formula; symmetry; system; theory; result; experiment
NaCl-type TbN; -; -; r2SCANh; volume per atom 14.9 A^3/atom; volume = 15.01 Å³/atom (diffraction)
wurtzite BeO; P63mc, No. 186; -; PBE+D3; heat of formation -2.77 eV/atom; formation enthalpy = -608 kJ/mol (298 K)
Pb5S2I6; C2/m, No. 12; -; PBE; "a-axis length 15.073 Å; unit-cell parameter b 4.510 Å; cell parameter along the c axis 15.103 Å; unit-cell angle β 98.88 degrees"; a = 14.338, b = 4.437, c = 14.552 Å (single crystal, single-crystal X-ray diffraction, on the paper's own axes)
SnGeS3; P21/c; -; r2SCAN+rVV10; cohesive energy (Ec) 3.80 eV/atom; -
C14 ScMn2; P63/mmc; -; PBE; "a-axis length 4.875 Å; cell parameter along the c axis 8.171 Å"; a = 5.032, c = 8.253 Å (powder)
NaB15; Imma, No. 74; -; vdW-DF-cx; volume per atom 7.9 A^3/atom; volume = 7.92 Å³/atom (diffraction)
α-As2Te3; C2/m, No. 12; -; r2SCAN+D4; "isotropic modulus of rigidity 17.0 GPa; Young's modulus (isotropic average) 41.1 GPa; polycrystalline Poisson's ratio ν 0.211; elastic stiffness constant C11 35.5 GPa; elastic stiffness constant C12 7.0 GPa; elastic stiffness constant C13 6.8 GPa"; -
Na2SiO3; Cmc21; -; PET-OMATPES (a learned potential that was trained on r2SCAN), at its own relaxed structure and not DFT's; heat of formation -2.56 eV/atom; formation enthalpy = -1554.9 kJ/mol (298 K)
1T-VSe2; -; -; PBE+D3; V spin magnetic moment ms 0.44 Bohr magnetons; -
TiAg2Cs2S4; P42/mcm, No. 132; cell and ions relaxed in r2SCAN+rVV10; HISS; computed smallest direct gap 3.26 eV; -
KTP-type TlTiO5P; -; -; RPBE; "a-axis length 13.313 Å; unit-cell parameter b 6.668 Å; cell parameter along the c axis 10.815 Å"; a = 12.906, b = 6.468, c = 10.519 Å (293 K, diffraction, on the paper's own axes)
chalcopyrite CdSnAs2; I-42d; -; OFR2; volume per atom 27.9 A^3/atom; -
Re2C; P63/mmc; -; revPBE; volume per atom 11.8 A^3/atom; -
Ga2Na2GeS6; Fdd2, No. 43; r2SCAN-optimized structure; HISS; computed smallest direct gap 4.43 eV; band gap = 3.29 eV (orthorhombic)
Sr2Si5N8; Pmn21, No. 31; -; OFR2; "a-axis length 5.712 Å; unit-cell parameter b 6.833 Å; cell parameter along the c axis 9.351 Å"; -
LuFe2O4; R-3m; -; PBE0; Fe spin magnetic moment ms 3.69 Bohr magnetons; -